| compound | space group | system | theory | remark | E_f [eV/atom] | observed |
|---|---|---|---|---|---|---|
| Ti3CN | R3m | - | PET-OMat-S (machine-learned potential) | - | -1.16 | - |
| RuRh₃ | No. 221 | - | DFT-r2SCAN | - | 0.04 | - |
| HfVWC₂ | No. 160 | - | r²SCAN+SOC | doubtful: it includes the strain energy of another functional's geometry | -0.51 | - |
| VMo3N4 | P-6m2 | - | DFT (LDA) | doubtful: it includes the strain energy of another functional's geometry | -0.96 | - |
| Hf₂TiZrN₄ | No. 119 | - | DFT-r2SCAN | - | -1.89 | - |
| Nb2InC MAX phase | P63/mmc | - | PET-OMat-S (machine-learned potential) | - | -0.45 | - |
| AlTiCN | P3m1 | - | DFT-r2SCAN | - | -0.97 | - |
| wurtzite InSb | P63mc | started as Cmc21 | PET-OMAD-S (machine-learned potential) | - | -0.07 | InSb (zincblende, F-43m): formation enthalpy -30.5 kJ/mol (300 K) |
| ordered Ga₀.₂₅Al₀.₇₅As | No. 215 | - | DFT (LDA) | doubtful: it includes the strain energy of another functional's geometry | -0.43 | - |
| ordered InAs₀.₇₅Sb₀.₂₅ | No. 156 | - | DFT-PBEsol | - | -0.14 | - |
| RuAgCu₂ | No. 119 | - | AM05 | doubtful: it includes the strain energy of another functional's geometry | 0.47 | - |
| Zr₂HfC | No. 194 | - | DFT-r2SCAN | - | -0.53 | - |
| Mo2ZrCN2 | P3m1 | - | DFT-PBE | doubtful: it includes the strain energy of another functional's geometry | -0.54 | - |
| Ti₂VCN₂ | No. 156 | - | WC | doubtful: it includes the strain energy of another functional's geometry | -1.58 | - |
| Ga₃N₂P | No. 156 | - | PET-OMAD-S (machine-learned potential) | - | -0.32 | - |
| GaBP2 | P3m1 | - | DFT-PBEsol | - | -0.15 | - |
| CuZnSTe | R3m | - | DFT-r2SCAN | - | -0.35 | - |
| NbAsP | No. 8 | - | DFT-PBEsol | - | -0.68 | - |
| BaSr₂Hg₃ | No. 164 | - | PET-OMAD-S (machine-learned potential) | - | -0.56 | - |
| NaNCO | No. 160 | - | WC | doubtful: it includes the strain energy of another functional's geometry | -0.94 | formation enthalpy -405 kJ/mol (298.15 K, critically evaluated thermochemical data) |
| CaScSiH | No. 187 | - | DFT (LDA) | - | -0.53 | - |
| AuAg₂Pd | No. 187 | - | PET-OMat-S (machine-learned potential) | - | -0.06 | - |
| wurtzite BP | P63mc | - | PBE+D3 | - | -0.45 | BP (F-43m): formation enthalpy -115.5 kJ/mol (298 K, fluorine combustion calorimetry) |
| ordered Sn₀.₅Si₀.₅O₂ | No. 82 | - | RPBE | doubtful: it includes the strain energy of another functional's geometry | -1.87 | - |
| MgTi₃B₈ | No. 191 | - | DFT-PBEsol | - | -0.84 | - |
| CaNi₂P₂ | No. 139 | - | DFT (LDA) | - | -0.99 | - |
| A15 Ta3Si | Pm-3n | - | PET-OMAD-S (machine-learned potential) | - | -0.32 | Ta3Si (P42/n): formation enthalpy -154 kJ/mol (298 K) |
| IrAgCu₂ | No. 123 | - | MACE-MPA-0 (machine-learned potential) | - | 0.18 | - |
| ordered Sn₀.₂₅Si₀.₇₅O₂ | No. 71 | - | DFT (LDA) | - | -2.74 | - |
| Cu₂RhAg | No. 156 | - | DFT-PBEsol | - | 0.14 | - |
| rocksalt CaTe | No. 225 | - | PET-OMAD-S (machine-learned potential) | - | -1.66 | formation enthalpy -272.1 kJ/mol |
| β-PbO₂ | No. 136 | - | DFT (LDA) | - | -1.14 | formation enthalpy -274 kJ/mol (298 K) |